DFT results

## Pd₄SiGe₃ [I4mm, No. 107], uniaxial strain ε = -1.6% along [100]
DFT (PBE) results
average volume per atom: 15.6 Å^3/atom

## L12 PdCu₃ [Pm-3m, No. 221], -4.5% isotropic strain within the (001) plane
MEAM (force field) results
average volume per atom: 11.7 Å^3/atom
expt.: unstrained PdCu3 (Pm-3m): volume = 12.56 Å³/atom (diffraction)

## Ir2GeSi [Pmn21]
PW91 results
average volume per atom: 15.4 Å^3/atom

## KCd₄P₃ [R-3m, No. 166]
PET-OMat-S (machine-learned potential) results
average volume per atom: 25.3 Å^3/atom
expt.: volume = 24.20 Å³/atom (200 K, diffraction)

## HfTiN₂ [P4/mmm, No. 123]
DFT-LDA results
average volume per atom: 10.2 Å^3/atom

## YAl₅N₆ [P-3m1, No. 164]
DFT (PBEsol) results
average volume per atom: 9.3 Å^3/atom

## rock-salt titanium carbide [Fm-3m, No. 225]
revTPSS results
average volume per atom: 10.1 Å^3/atom
expt.: volume = 10.13 Å³/atom (diffraction)

## Ta₄NbC₅ [R-3m, No. 166], -0.5% isotropic strain within the (0001) plane
PET-MAD-S 1.6 (machine-learned potential) results
average volume per atom: 11.1 Å^3/atom

## In₃GaAs₂Sb₂ [Cm, No. 8], +2.4% isotropic strain within the (010) plane
PET-OMat-S (machine-learned potential) results
average volume per atom: 32.4 Å^3/atom

## Ta₃VO₁₀ [Pm, No. 6], +2.4% isotropic strain within the (001) plane
PET-OMat-S (machine-learned potential) results
average volume per atom: 14.2 Å^3/atom

## B20 nickel monosilicide [P2₁3, No. 198], uniaxial strain ε = +1.5% along [110]
AM05 results
average volume per atom: 11.1 Å^3/atom
expt.: unstrained NiSi (Pnma): volume = 12.10 Å³/atom (diffraction)

## SrAl₂Si₂ [P-3m1, No. 164], at p = 2 GPa
PW91 results
average volume per atom: 22.1 Å^3/atom

## bismuth telluride (Bi₂Te₃) [R-3m, No. 166]
PBE+D3(BJ) results
average volume per atom: 33.7 Å^3/atom
expt.: volume = 33.87 Å³/atom (diffraction)

## WMo₂ [Fmmm, No. 69], +0.75% isotropic strain within the (001) plane
DFT (PBE) results
average volume per atom: 16.1 Å^3/atom

## NbCu [R-3m, No. 166]
r2SCAN meta-GGA results
average volume per atom: 15.2 Å^3/atom

## B2 cobalt aluminide
LAK results
average volume per atom: 11.6 Å^3/atom

## Sr₃Mn₆Si₂ [I-42m, No. 121]
DFT (PBE) results
average volume per atom: 19.5 Å^3/atom

## WRe [Cmmm, No. 65], -1% isotropic strain within the (100) plane
EAM (force field) results
average volume per atom: 14.7 Å^3/atom

## Cd₃Be₃S₅Se [P3m1, No. 156]
DFT (PBEsol) results
average volume per atom: 19.7 Å^3/atom

## TiMoCN [P3m1, No. 156], uniaxial strain ε = +0.5% along [0001]
DFT (PBE) results
average volume per atom: 10.3 Å^3/atom

## antifluorite potassium selenide [Fm-3m, No. 225], +1.5% isotropic strain within the (001) plane
DFT (PBEsol) results
average volume per atom: 37.6 Å^3/atom
expt.: unstrained K2Se (Fm-3m): volume = 37.69 Å³/atom (diffraction)

## Co₃Al₂GeO₈ [Imm2, No. 44], uniaxial strain ε = -2.25% along [100]
PET-OMat-S (machine-learned potential) results
average volume per atom: 10.1 Å^3/atom

## HfTaO₄ [R-3m, No. 166]
DFT (PBEsol) results
average volume per atom: 10.4 Å^3/atom

## Ag₅CuSn₂ [Pm, No. 6], uniaxial strain ε = +0.5% along [001]
MACE-MPA-0 (machine-learned potential) results
average volume per atom: 18.7 Å^3/atom